{"formula": "alpha-quartz GeO2", "sg": "P3_121", "xc": "PBE", "incompressibility [GPa]": 38, "experimental value": "bulk modulus = 39.1 GPa (quartz structure, isothermal, neutron diffraction compression)"}
{"formula": "Li2AsCl", "sg": "P-6m2", "case": "at 4 GPa", "xc": "r²SCAN", "remark": "doubtful", "density of electronic states g(E) within roughly 0.2 eV on either side of the Fermi level [states/eV per atom]": 0.085}
{"formula": "Cd2HgZnTe4", "sg": "P3m1", "case": "P3m1-ordered, unlike-pair fraction 30%", "xc": "Stillinger-Weber (force field)", "average volume per atom [Å^3/atom]": 32.4}
{"formula": "Zr2TiSiO8", "sg": "I-4m2", "case": "(001)-plane biaxial strain: -2%", "xc": "PBE", "a-axis length [Å]": 6.634, "lattice constant c [Å]": 6.318, "ρ [g/cm^3]": 4.615, "average nearest-neighbor distance ⟨d_NN⟩ [Å]": 1.784, "shortest O nearest-neighbour distance [Å]": 1.645, "d_max from O to its first coordination shell [Å]": 1.795}
{"formula": "ScTaB2", "sg": "Pmn2_1", "case": "(010)-plane biaxial strain: -0.75%", "xc": "PBEsol", "average volume per atom [Å^3/atom]": 11.7}
{"formula": "MoSeTe", "sg": "P-6m2", "xc": "PBE", "calculated lowest direct band-gap energy E_dir [eV]": 0.669}
{"formula": "half-Heusler TiPtGe", "sg": "F-43m", "case": "(111)-plane biaxial strain: +1%", "xc": "PBEsol", "E_strain [meV per atom]": 3.232, "avg. in-plane stress (+ = tension) [GPa]": 2.966}
{"formula": "AlBN2", "sg": "Cm", "xc": "PET-OMat-S (machine-learned potential)", "average volume per atom [Å^3/atom]": 8.8}
{"formula": "In2GaAlO6", "sg": "P-6m2", "xc": "SevenNet-0 (machine-learned potential)", "incompressibility [GPa]": 173}
{"formula": "CoNi3Si8", "sg": "Cmmm", "case": "[100], [001] shear strain component = +6.75%", "xc": "PBEsol", "density of electronic states g(E) within roughly 0.4 eV on either side of the Fermi level [states/eV per atom]": 0.203, "E_strain [meV per atom]": 8.801, "shear stress [GPa]": 3.216}
{"formula": "cubic Ba2BiTaO6", "sg": "Fm-3m", "xc": "RPBE", "calculated band gap E_g [eV]": 2.61, "experimental value": "Ba2BiTaO6 (R-3): band gap = 3.2 eV (film, 40 nm, optical absorption)"}
{"formula": "AuBr", "sg": "Fm-3m", "xc": "HSE03", "calculated band gap E_g [eV]": 0.00}
{"formula": "SnS", "case": "isolated sheet, uniaxial strain of +3.2% parallel to the shortest primitive vector, no Poisson relaxation", "xc": "PBEsol", "remark": "without LO-TO splitting", "ω_max(Γ) [cm-1]": 303}
{"formula": "ScCu3Ga2O6", "sg": "C2/m", "xc": "SevenNet-0+D3(BJ) (machine-learned potential)", "G_H [GPa]": 40.85, "VRH Young's modulus [GPa]": 111.8}
{"formula": "Al2B3N4P", "sg": "Imm2", "xc": "PBE", "calculated band gap E_g [eV]": 0.95}
{"formula": "AuAlSe2", "sg": "P-3m1", "xc": "r²SCAN", "remark": "without LO-TO splitting", "ω_max(Γ) [cm-1]": 321}
{"formula": "Ta8C3N5", "sg": "Pmm2", "case": "Pmm2 order with 46% unlike pairs", "xc": "LDA", "remark": "doubtful: it includes the strain energy of another functional's geometry", "heat of formation [eV/atom]": -1.06}
{"formula": "AuNiBi2", "sg": "P-3m1", "case": "in the unit cell of PdNiBi2", "xc": "RPBE", "density of electronic states g(E) within roughly 0.2 eV on either side of the Fermi level [states/eV per atom]": 0.422, "average v_F [10⁵ m/s]": 6.912}
{"formula": "W2MoC3", "sg": "P-6m2", "xc": "PET-OMat-S (machine-learned potential)", "average volume per atom [Å^3/atom]": 10.5}
{"formula": "LiInO2", "sg": "I41/amd", "case": "at 5 GPa", "xc": "PBEsol", "volume change [%]": -4.785}
{"formula": "CdZn3S3Se", "sg": "P3m1", "case": "(0001)-plane biaxial strain: +4.5%", "xc": "PET-OMat-S (machine-learned potential)", "remark": "without LO-TO splitting", "ω_max(Γ) [cm-1]": 309}
{"formula": "ordered PdGe0.5Si0.5", "sg": "Pmn2_1", "case": "(001)-plane biaxial strain: +1.5%", "xc": "r²SCAN", "a-axis length [Å]": 3.515, "b-axis length [Å]": 5.835, "lattice constant c [Å]": 6.123, "ρ [g/cm^3]": 8.291, "average nearest-neighbor distance ⟨d_NN⟩ [Å]": 2.480, "shortest Ge nearest-neighbour distance [Å]": 2.523}
{"formula": "In3GaSe4", "sg": "I-42m", "xc": "PBEsol", "lowest zone-centre optic mode frequency (negative when imaginary) [cm-1]": -29.38}
{"formula": "MgZn2O3", "sg": "P3m1", "case": "(0001) in-plane biaxial strain of +1.5%, no out-of-plane cell relaxation", "xc": "r²SCAN", "E_strain [meV per atom]": 5.111, "avg. in-plane stress (+ = tension) [GPa]": 4.638}
{"formula": "Sn", "sg": "P6/mmm", "xc": "RPBE+D3", "density of electronic states g(E) within roughly 0.2 eV on either side of the Fermi level [states/eV per atom]": 0.515, "average v_F [10⁵ m/s]": 13.79}
{"formula": "LaF3", "sg": "Pnma", "case": "-1% uniaxial strain along [100]", "xc": "PBE", "E_strain [meV per atom]": 0.417, "uniaxial stress (+ tensile, − compressive) [GPa]": -0.921}
{"formula": "BaSrOS", "sg": "R3m", "xc": "SevenNet-l3i5+D3(BJ) (machine-learned potential)", "C44 [GPa]": 40.66, "Poisson's ratio from the Hill-averaged bulk and shear moduli": 0.272, "longitudinal wave speed c_L in a polycrystal [km s⁻¹]": 4.551, "transverse wave speed c_T in a polycrystalline solid [km s⁻¹]": 2.547, "Debye characteristic temperature from elastic data [K]": 293.0}
{"formula": "TiTa2Si6", "sg": "C222", "case": "-3% axial strain in the [010] direction", "xc": "PBE", "a-axis length [Å]": 4.792, "b-axis length [Å]": 8.043, "lattice constant c [Å]": 6.625, "ρ [g/cm^3]": 7.521, "average nearest-neighbor distance ⟨d_NN⟩ [Å]": 2.568, "shortest Si nearest-neighbour distance [Å]": 2.539}
{"formula": "VZr2N3", "sg": "P-3m1", "xc": "PBE", "remark": "doubtful", "density of electronic states g(E) within roughly 0.2 eV on either side of the Fermi level [states/eV per atom]": 0.526}
{"formula": "ordered WS0.75Se1.25", "sg": "Cm", "xc": "GFN1-xTB (tight binding)", "calculated lowest direct band-gap energy E_dir [eV]": 1.673}
{"formula": "YHF", "sg": "F-43m", "xc": "r²SCAN", "density of electronic states g(E) within roughly 0.2 eV on either side of the Fermi level [states/eV per atom]": 0.388, "average v_F [10⁵ m/s]": 4.596}
{"formula": "KLiNb2S6", "sg": "R32", "xc": "MACE-MPA-0 (machine-learned potential)", "lowest zone-centre optic mode frequency (negative when imaginary) [cm-1]": -143.1}